Computed values

With PBE+rVV10L, we obtain for monoclinic NbW3S4Se4 (space group No. 6) a N(E) within ~0.4 eV of EF of 0.252 states/eV per atom.

With GGA-PBE, we obtain for neutral V_Ba in tetragonal Ba2NbSnO6 (space group No. 123) (30-atom simulation cell) (remark: doubtful) a N(E) within ~0.4 eV of EF of 0.068 states/eV per atom.

Calculations on a neutral Hf vacancy (site 3 of 3) in Hf5NbC6 (space group P-3m1) (48-atom cell) with GGA-PBEsol yield a N(E) within ~0.4 eV of EF of 0.226 states/eV per atom.

Calculations on rhombohedral ordered GaAs0.5Sb0.5 (space group No. 160) with GGA-PBEsol (remark: doubtful) yield a N(E) within ~0.4 eV of EF of 0.048 states/eV per atom.

Calculations on Br_Te in trigonal Cd3Se2Te (space group No. 164) (1 of 4 replaced) with r²SCAN yield a N(E) within ~0.4 eV of EF of 0.096 states/eV per atom.

Calculations on trigonal ordered Sn0.5Ge0.5 (space group No. 156) with GGA-PBEsol yield a N(E) within ~0.4 eV of EF of 0.151 states/eV per atom.

With optB88-vdW, we obtain for Ta_Ti (8-fold site) in hexagonal Ti7Nb3Si6 (space group No. 189) (x_Ta = 7.14%) a N(E) within ~0.4 eV of EF of 0.847 states/eV per atom.

Calculations on monoclinic Mo6CoNiB6 (space group No. 12) with PW91 yield a N(E) within ~0.4 eV of EF of 0.412 states/eV per atom.

Calculations on Bi substituting for Te (site 2 of 5) in Ge2InSbTe5 (space group P3m1) (5% Bi) with rev-vdW-DF2 yield a N(E) within ~0.4 eV of EF of 0.346 states/eV per atom.

With GGA-PBEsol, we obtain for Fe8PbSbAs2 (space group I4mm) a N(E) within ~0.4 eV of EF of 0.929 states/eV per atom, a spin polarisation of the electronic states near the Fermi level of -24.07 %, a highest spin moment of any atom of 2.479 Bohr magnetons and a formation energy referenced to the P4mm phases of Fe4SbAs and Fe4PbAs of 5.662 meV atom⁻¹.

Calculations on neutral V_Cu in theta-Al2Cu (24-atom simulation cell) with PBE+D3(BJ) yield a N(E) within ~0.4 eV of EF of 0.363 states/eV per atom.

With GGA-PBEsol, we obtain for orthorhombic ordered SnS1.5Te0.5 (space group No. 44) a N(E) within ~0.4 eV of EF of 0.171 states/eV per atom.

With WC, we obtain for HfTi3Si4 (space group Pmmm) a N(E) within ~0.4 eV of EF of 0.567 states/eV per atom.

Calculations on Cd_Ga in hexagonal Au2InGa2 (space group No. 194) (x_Cd = 8.33%) with GGA-PBEsol yield a N(E) within ~0.4 eV of EF of 0.324 states/eV per atom.

With r²SCAN, we obtain for Ta_Ti in tetragonal TiAu4 (space group No. 87) (x_Ta = 25%) (remark: doubtful) a N(E) within ~0.4 eV of EF of 0.548 states/eV per atom.

Calculations on tetragonal LaMnSi (space group No. 129) with LDA yield a N(E) within ~0.4 eV of EF of 0.956 states/eV per atom, a spin polarisation of the electronic states near the Fermi level of -40.03 % and a highest spin moment of any atom of 1.773 Bohr magnetons. As measured, it has an ordered moment of 3.27 μB (powder, for Mn, 1.4 K, neutron diffraction).

Calculations on tetragonal La3Si2 (space group No. 127) with GGA-PBEsol yield a N(E) within ~0.4 eV of EF of 1.037 states/eV per atom.

With GGA-PBE, we obtain for neutral V_Ta in tetragonal TiTaRu2 (space group No. 123) (32-atom simulation cell) a N(E) within ~0.4 eV of EF of 0.485 states/eV per atom.

Calculations on the MnP-type platinum monosilicide(010) surface (film 5.5 angstroms in thickness) with GGA-PBEsol yield a N(E) within ~0.4 eV of EF of 0.428 states/eV per atom.

With revPBE, we obtain for hexagonal tantalum(IV) carbide (TaC) (space group No. 186) a N(E) within ~0.4 eV of EF of 0.421 states/eV per atom.

Calculations on neutral V_Fe (next to 4 Fe and 4 Sn) in cubic Fe3Sn (space group No. 225) (32-atom simulation cell) with r²SCAN yield a N(E) within ~0.4 eV of EF of 0.705 states/eV per atom, a spin polarisation of the electronic states near the Fermi level of -52.99 %, a M_tot per cell of 56.44 Bohr magnetons and a highest spin moment of any atom of 2.802 Bohr magnetons.

Calculations on cubic ordered K0.5Na0.5 (space group No. 221) with PW91 yield a N(E) within ~0.4 eV of EF of 0.605 states/eV per atom.

With PW91, we obtain for cubic Lu3ScS4 (space group No. 221) a N(E) within ~0.4 eV of EF of 0.484 states/eV per atom.

With GGA-PBE, we obtain for neutral O_i in tetragonal divanadium hydride (V2H) (space group No. 141) (24-atom simulation cell) a N(E) within ~0.4 eV of EF of 0.601 states/eV per atom.

Calculations on rhombohedral TiTa2NbC4 (space group No. 160) with GGA-PBE yield a N(E) within ~0.4 eV of EF of 0.328 states/eV per atom.

Calculations on hexagonal Sr2Sc2CAs2 (space group No. 187) with SCAN yield a N(E) within ~0.4 eV of EF of 0.384 states/eV per atom.

With GGA-PBE, we obtain for orthorhombic Hf3Ta2C5 (space group No. 71) a N(E) within ~0.4 eV of EF of 0.240 states/eV per atom.

Calculations on trigonal NbSi5C6 (space group No. 156) with GFN1-xTB (tight binding) yield a N(E) within ~0.4 eV of EF of 0.296 states/eV per atom.

Calculations on Co_Ni (site 1 of 2) in monoclinic ordered NiGe0.5Si0.5 (space group No. 11) (x_Co = 25%) with GGA-PBEsol yield a N(E) within ~0.4 eV of EF of 0.311 states/eV per atom.

Calculations on rock-salt AlAs (space group Fm-3m) with GGA-PBEsol (remark: doubtful) yield a N(E) within ~0.4 eV of EF of 0.331 states/eV per atom.

Calculations on trigonal NbZrCN (space group No. 156) with r²SCAN yield a N(E) within ~0.4 eV of EF of 0.206 states/eV per atom.

Calculations on Ga substituting for Co in Co3PtGeSi3 (space group R3) (16.7% Ga) with r²SCAN yield a N(E) within ~0.4 eV of EF of 0.437 states/eV per atom.